Simulation summary

| Compound | Symmetry | Case | Method | Theoretical band gap [eV] | experiment |
|---|---|---|---|---|---|
| monoclinic copper indium gallium oxide Cu₂InGaO₄ | P2/m | - | revTPSS | 0.55 | - |
| monoclinic K₂PNO₆ | Pm | - | vdW-DF-cx | 3.06 | - |
| tetragonal magnesium germanium diarsenide (MgGeAs₂) | I4̄2d | - | HSE06@PBE | 1.41 | - |
| cubic aluminum indium arsenide AlIn₃As₄ | P4̄3m | - | HSE06 | 0.83 | - |
| ilmenite potassium metaantimonate | - | strained +2.25% in shear between [0001] and [112̄0] | HSE06+D3(BJ)-ATM | 4.21 | - |
| TaNbMo2 | P2/m | - | WC | 0.00 | - |
| cubic yttrium titanium copper oxide YTi₄Cu₃O₁₂ | Im3̄ | under uniaxial strain of +0.8% in the [111] direction | PBE | 0.00 | - |
| rhombohedral lithium niobium bismuth oxide Li₂NbBiO₆ | R3 | under uniaxial strain of -2.4% in the [11̄00] direction, other dimensions fixed | HSE06@PBE | 2.97 | - |
| trigonal magnesium tin nitride (MgSnN₂) | P3m1 | (0001) biaxial strain, ε = -1% | PW91 | 0.00 | unstrained MgSnN2 (alloy, Fm-3m): band gap 2.3 eV |
| V2O5 | Pbam | at 10 GPa | PBEsol | 0.56 | V2O5 (Pmmn) at ambient pressure: band gap 2.2 eV |
| W2Mo2Se7Te | P3m1 | - | r²SCAN+rVV10 | 0.60 | - |
| cubic cesium gold indium bromide Cs₂AuInBr₆ | Fm3̄m | at 2 GPa | revPBE | 0.00 | - |
| orthorhombic zirconium titanium oxide ZrTi₂O | Cmmm | strained +1.8% in shear between [001] and [100] | TPSS | 0.00 | - |
| orthorhombic Ge₅Si | Imm2 | +1.5% (001) biaxial strain, out-of-plane dimension fixed | r2SCAN | 0.48 | - |
| ZnCd3O4 | P-43m | -0.5% biaxial strain in the (111) plane | PBE | 0.00 | unstrained ZnCd3O4 (alloy, Fm-3m): optical gap 2.8 eV |
| tetragonal lithium zinc oxide Li₆ZnO₄ | P4₂/nmc | (001) biaxial strain, ε = +0.5% | PBEsol | 3.44 | - |
| monoclinic lithium hafnium tungsten oxide Li₂HfWO₆ | C2 | - | LDA | 3.35 | - |
| cubic MoSTe | F4̄3m | - | PBE | 0.00 | - |
| Pb2SbVO6 | P4/mmm | - | HSE06 | 0.00 | - |
| tetragonal lead hafnium zirconium oxide Pb₂HfZrO₆ | P4/mmm | at 6 GPa | HSE06@PBE | 3.51 | - |
| Cu2WS2Se2 | - | sheet, +1.6% biaxial strain in its plane | PBE | 1.38 | - |
| hexagonal indium(II) sulfide (InS) | P6̄m2 | (0001) biaxial strain, ε = +3% | PBE | 0.22 | unstrained InS (orthorhombic, Pnnm): band gap 2.11 eV (single crystal, 10 K, optical absorption) |
| InGa3TeSe3 | P3m1 | - | PBEsol+D3(BJ) | 0.17 | - |
| BaSrZr2O6 | P4/mmm | - | HSE06@PBE | 5.12 | - |